Calculated properties

LiSrAs (space group P4/nmm) | DFT-LDA | volume per atom 22 Å³/atom [observed: LiSrAs (Pnma): volume 23.13 Å³/atom (295 K, diffraction)]
Ni4W (space group R-3m, #166) | AM05 | volume per atom 12 Å³/atom [observed: Ni4W (I4/m): volume 11.67 Å³/atom (diffraction)]
RhFeBaP2 (space group I-4m2, #119) | rev-vdW-DF2 | volume per atom 19 Å³/atom
Mo3TaNb4 (space group P4/mmm, #123) | N12 | volume per atom 17 Å³/atom
VCu2AgSe4 (space group P-42m, #111) | PET-OMAD-S (machine-learned potential) | volume per atom 23 Å³/atom
In2Cu (space group Fm-3m, #225) | r2SCAN-L | volume per atom 21 Å³/atom
CuIr2Ta (space group I4/mmm, #139), -0.8% biaxial strain in the (001) plane | r2SCAN meta-GGA | volume per atom 14 Å³/atom
HfZrLiAg (space group P4mm) | DFT (PBEsol) | volume per atom 19 Å³/atom
Na2Rb4PAs (space group P-6m2, #187) | r2SCAN+SOC | volume per atom 35 Å³/atom
Al3NiRu2 (space group P-3m1, #164), at 7.5 GPa | PET-OMat-S (machine-learned potential) | volume per atom 13 Å³/atom
ZnBa2O3 (space group Immm, #71) | HSE06 hybrid DFT | volume per atom 18 Å³/atom [observed: ZnBa2O3 (C2/c): volume 17.36 Å³/atom (diffraction)]
HgP2 (space group Pna21, #33) | PET-OMAD-S (machine-learned potential) | volume per atom 23 Å³/atom
W3Ta8Mo (space group Immm), at 4 GPa | N12 | volume per atom 17 Å³/atom
Pd4AuIn (space group P-1) | DFT (PBEsol) | volume per atom 16 Å³/atom
AlRu2P (space group P4/mmm, #123) | r2SCAN meta-GGA | volume per atom 13 Å³/atom
PdPtZr2Si2 (space group Pmn21, #31) | DFT (PBEsol) | volume per atom 16 Å³/atom
Ta3ZrO6 (space group R-3, #148) | DFT (PBEsol) | volume per atom 14 Å³/atom
Sb3GaAlAs5 (space group Cm, #8) | DFT-LDA | volume per atom 22 Å³/atom
Zn3CdSe3Te (space group Cm, #8) | DFT-LDA | volume per atom 25 Å³/atom
HInS2 (space group R3m, #160) | MACE-MPA-0 (machine-learned potential) | volume per atom 22 Å³/atom
Sn2TlPtBa (space group Imm2, #44) | r2SCAN meta-GGA | volume per atom 28 Å³/atom
sinoite (Si2N2O) | DFT (PBEsol) | volume per atom 12 Å³/atom [observed: volume 11.82 Å³/atom (diffraction)]
Ni5AuSn6 (space group R-3), at 12 GPa | rev-vdW-DF2 | volume per atom 17 Å³/atom
MoCl6 (space group P-31m, #162) | r2SCAN+D3(BJ) | volume per atom 25 Å³/atom
Ni2Co (space group I4/mmm, #139), -1% biaxial strain in the (001) plane | DFT (PBEsol) | volume per atom 10 Å³/atom
InScSe3 (space group P21/m, #11) | PET-OMAD-S (machine-learned potential) | volume per atom 27 Å³/atom
Cu3KO2 (space group P2, #3) | MACE-MPA-0 (machine-learned potential) | volume per atom 16 Å³/atom
Zn3CdS3Te (space group P3m1, #156) | DFT (PBEsol) | volume per atom 23 Å³/atom
Ca2AsPS6 (space group R3) | DFT-LDA | volume per atom 22 Å³/atom
YAgS2 (space group I41/amd, #141) | PET-OMat-S (machine-learned potential) | volume per atom 22 Å³/atom
SnInSb (space group F-43m, #216) | DFT-LDA | volume per atom 30 Å³/atom
RuNbTa2N4 (space group Pmm2, #25) | HSE06 hybrid DFT | volume per atom 11 Å³/atom